DFT results

When ScGaAl2N4 [Cmmm] (+2% biaxial strain in the (100) plane, other dimensions held) is calculated with r2SCAN, the calculated lowest direct bandgap is 2.740 eV.
We ran DD-r²SCANH on RbNaZnO2 [C2/c] and found that its calculated lowest direct bandgap is 4.994 eV.
When Sr2OTe [P4/nmm] is calculated with HSE06, the calculated lowest direct bandgap is 2.844 eV.
When zinc-blende ZnSe (+0.75% uniaxial strain parallel to [110]) is calculated with GLLB-SC, the calculated lowest direct bandgap is 2.243 eV. Experimentally, unstrained ZnSe (F-43m) has a band gap of 2.58 eV (298 K, direct).
When LaWN3 [Pmc2_1] (in the unit cell of YWN3) is calculated with HSE06, the calculated lowest direct bandgap is 2.716 eV. Measurements on unstrained LaWN3 (R3c) find a smallest direct gap of 2.2 eV (powder).
When ZrTiS2Se2 [P3m1] is calculated with SCAN0, the calculated lowest direct bandgap is 1.895 eV.
We ran HSE06 on Li3Cl2At [Imm2] (+2.4% biaxial strain parallel to (001), zero out-of-plane strain) and found that its calculated lowest direct bandgap is 4.204 eV.
When CdHg2ZnTeS3 [Amm2] (applied [010]–[001] shear of +4.5%) is calculated with HSE06, the calculated lowest direct bandgap is 0.885 eV, the elastic strain energy is 4.987 meV atom⁻¹ and the tangential stress is 1.335 GPa.
When Al3PAsSb [P3m1] is calculated with HSE06, the calculated lowest direct bandgap is 1.381 eV and the mh* (harmonic average over directions) is 0.258 m0.
When M'-YTaO4 (+2% isotropic strain within the (100) plane) is calculated with CAM-B3LYP, the calculated lowest direct bandgap is 9.232 eV. In the lab, unstrained YTaO4 (C2/c) shows a band gap of 5.0 eV (transmittance).
We ran HSE06 on LiTaRuPb [F-43m] and found that its calculated lowest direct bandgap is 1.930 eV.
We ran r2SCAN on ZnTiF6 [Fm-3m] (-1.5% isotropic strain within the (001) plane) and found that its calculated lowest direct bandgap is 4.587 eV.
When RbHS [Cmcm] (1.5 GPa) is calculated with HSE06, the calculated lowest direct bandgap is 4.309 eV.
We ran HSE06 on ScCu3Ga2O6 [P-3m1] (on the lattice of ScCu3In2O6) and found that its calculated lowest direct bandgap is 2.593 eV.
When Ba3SrMg2S6 [Cm] is calculated with r2SCAN, the calculated lowest direct bandgap is 2.763 eV.
When Mg4AlNbO8 [F-43m] is calculated with LAK, the calculated lowest direct bandgap is 4.169 eV.
When Na5BiF8 [C2/m] (in the unit cell of Ag5BiF8) is calculated with HSE06, the calculated lowest direct bandgap is 6.140 eV.
When Mg2Hg3Se3Te2 [R3m] (+1.5% isotropic strain within the (0001) plane) is calculated with B3PW91, the calculated lowest direct bandgap is 0.326 eV.
We ran LDA on InPO2S2 [P1] (in the unit cell of GaPO2S2) and found that its calculated lowest direct bandgap is 2.719 eV.
When Ga3Al2AsSb4 [Imm2] is calculated with HSE06, the calculated lowest direct bandgap is 0.997 eV.
When CaZrN2 [P4/nmm] is calculated with DSH, the calculated lowest direct bandgap is 3.037 eV.
When TiSiC2 [Pmc2_1] is calculated with HSE06, the calculated lowest direct bandgap is 1.491 eV.
When BaSr4N2Te2 [C2/m] is calculated with HSE06, the calculated lowest direct bandgap is 1.641 eV, the VRH shear modulus G is 16.65 GPa, the modulus of elasticity (Hill average) is 42.28 GPa, the ν_VRH is 0.270, the longitudinal sound speed in the polycrystalline material is 3.435 km/s and the polycrystalline shear wave velocity is 1.929 km/s.
When SnSe2 [I-42d] (-3% uniaxial strain parallel to [110]) is calculated with DD-RSH-CAM, the calculated lowest direct bandgap is 2.647 eV. In the lab, unstrained SnSe2 (P-3m1) shows a smallest direct gap of 1.62 eV (optical measurement).